DFT results

compound  space group  system  measured  method  remark  result
kosmochlor (NaCrSi₂O₆)  -  -  a = 9.567, b = 8.695, c = 5.263 Å (10 K, neutron powder diffraction, on the paper's own axes)  PBE+U  -  cell parameter a 9.742 Å; length of lattice vector b 8.850 Å; c 5.351 Å; conventional-cell β 107.7 degrees
orthorhombic Cs₂PtBr₃F₃  Fmm2  -  -  PET-MAD-S 1.6 (machine-learned potential)  -  mean atomic volume 28.8 Å³ per atom
GeSi3O8  P2/m  -  -  PW91  -  electron effective mass 0.44 m₀
hexagonal KSrCO₃F  P6̄m2  +0.75% uniaxial strain parallel to [0001]  -  r2SCAN  -  strain-induced change in total energy 0.278 meV atom⁻¹; axial stress under uniaxial loading (tensile positive) 0.740 GPa
trigonal Pt₂MnSe₃  P3̄m1  -  -  LDA  -  net magnetic moment μ 0.73 μ_B/atom
h-YMnO₃  P6₃cm  -  a = 6.148, c = 11.44 Å (hexagonal)  PBE+U  -  cell parameter a 6.216 Å; c 11.54 Å
orthorhombic PtCoNi₂B₂  Fmm2  -  -  r2SCAN  -  electronic density of states near the Fermi level (within about 0.2 eV) 0.553 states/eV per atom; spin polarization around the Fermi energy -10.56 %; highest spin magnetic moment among all atomic sites 1.390 Bohr magnetons
monoclinic ordered Si₀.₅Ge₀.₅  Cm  -  -  r2SCAN  -  shear sound speed (polycrystalline) 4.021 km/s; θ_D from elastic constants 476.3 K
YLuSi2O7  C2  +2% uniaxial strain along [001]  -  PBEsol  -  largest Si–ligand distance in the first coordination shell 1.646 Å; average lateral strain -0.662 %
cubic Cu₅Co₃  Im3̄m  -  -  PBEsol  -  min. optical phonon freq. at Γ (imag. as negative) -83.01 1/cm
tetragonal VMoSe₅  I4mm  -  -  PET-MAD-S 1.6 (machine-learned potential)  -  min. optical phonon freq. at Γ (imag. as negative) 24.17 1/cm
orthorhombic Ta₂ZnSn  Pmmm  biaxial ε_∥ = +1.6%, (001) plane  -  PET-OMAD-S (machine-learned potential)  -  mean atomic volume 17.7 Å³ per atom
stannite Cu2MnSnS4  I-42m  -0.75% biaxial strain in the (100) plane  unstrained Cu2MnSnS4 (I-42m): ordered moment 4.28 μB (single crystal, for Mn, 2 K, single-crystal neutron diffraction)  WC  -  electronic density of states near the Fermi level (within about 0.2 eV) 0.109 states/eV per atom; spin polarization around the Fermi energy 16.20 %; highest spin magnetic moment among all atomic sites 4.233 Bohr magnetons
WSSe  -  sheet  -  r2SCAN  -  average in-plane Young's modulus Y_2D 135.8 N/m
BaSrRu2O6  Fm-3m  -  -  LDA (VWN)  -  electronic density of states near the Fermi level (within about 0.2 eV) 0.784 states/eV per atom; spin polarization around the Fermi energy 7.21 %; highest spin magnetic moment among all atomic sites 0.594 Bohr magnetons
tetragonal ZnGeSi₂N₄  I4̄  -  -  PBE  -  electronic density of states near the Fermi level (within about 0.2 eV) 0.075 states/eV per atom
tetragonal PdO₂  I4₁/amd  -  -  r2SCAN  -  electronic density of states near the Fermi level (within about 0.2 eV) 0.427 states/eV per atom
tetragonal TaO₂F  P4/mmm  -1.5% uniaxial strain parallel to [110]  unstrained TaO2F (Pm-3m): optical gap 4.1 eV (powder, diffuse reflectance)  HSE06@PBE  -  calculated minimum vertical band gap 4.293 eV
trigonal ReW₂O₉  P3̄m1  -2% uniaxial strain parallel to [112̄0]  -  LDA  -  electronic density of states near the Fermi level (within about 0.4 eV) 0.136 states/eV per atom; strain-induced change in total energy 3.928 meV atom⁻¹; axial stress under uniaxial loading (tensile positive) -4.479 GPa
rhombohedral MgSiP₂  R3̄m  -  MgSiP2 (chalcopyrite, I-42d): density 2.296 g/cm³ (X-ray)  PBE  -  volumetric mass density 2.834 g/cm3; mean distance to the closest neighbouring atom 2.498 Å; cell parameter a 3.512 Å; c 18.82 Å; average P-site bond length (6 nearest neighbors) 2.570 Å
Nb2W3  Fmmm  -  -  PBE  -  electronic density of states near the Fermi level (within about 0.2 eV) 0.501 states/eV per atom
tetragonal MgPbO₂  P4mm  -  -  rev-vdW-DF2  -  bulk modulus K 33 GPa
CrZn3As2Cl2  Cmm2  -  -  PBEsol  -  formation energy from the elements -0.28 eV per atom
tetragonal Fe₄Co₃Pd  P4/mmm  -  -  EAM (force field)  doubtful: it relaxed to a cell whose proportions differ from the given one's by over 8%  bulk modulus K 186 GPa
orthorhombic RhAuGe₂  Pmn2₁  -  -  PBE  -  mean atomic volume 17.1 Å³ per atom
cubic ZrPtGe  F4̄3m  -  -  PBE  -  formation energy from the elements -0.98 eV per atom
trigonal GaAlNP  P3m1  [112̄0]–[11̄00] shear strain: +3%  -  PBE  -  mean distance to the closest neighbouring atom 2.073 Å; min. Al–1NN distance 2.040 Å; largest Al–ligand distance in the first coordination shell 2.093 Å
tetragonal SmY  P4/mmm  -  -  PET-OMat-S (machine-learned potential)  -  formation energy from the elements 0.01 eV per atom
tetragonal ordered W₀.₅Mo₀.₅S₃  P4mm  -  -  PET-MAD-S 1.6 (machine-learned potential)  doubtful: it relaxed to a cell whose proportions differ from the given one's by over 8%  mean atomic volume 28.1 Å³ per atom
trigonal Pb₃Se₂Te  P3̄m1  biaxial ε_∥ = +0.75%, (0001) plane  -  MACE-MPA-0 (machine-learned potential)  -  min. optical phonon freq. at Γ (imag. as negative) 29.18 1/cm
NaLiSe2  P3m1  -  -  HSEsol  -  calculated bandgap 1.18 eV
rhombohedral AgCu₃O₂  R3̄m  under an applied pressure of 8 GPa  -  PBEsol  without LO-TO splitting  highest-frequency Γ mode without LO–TO splitting 676 1/cm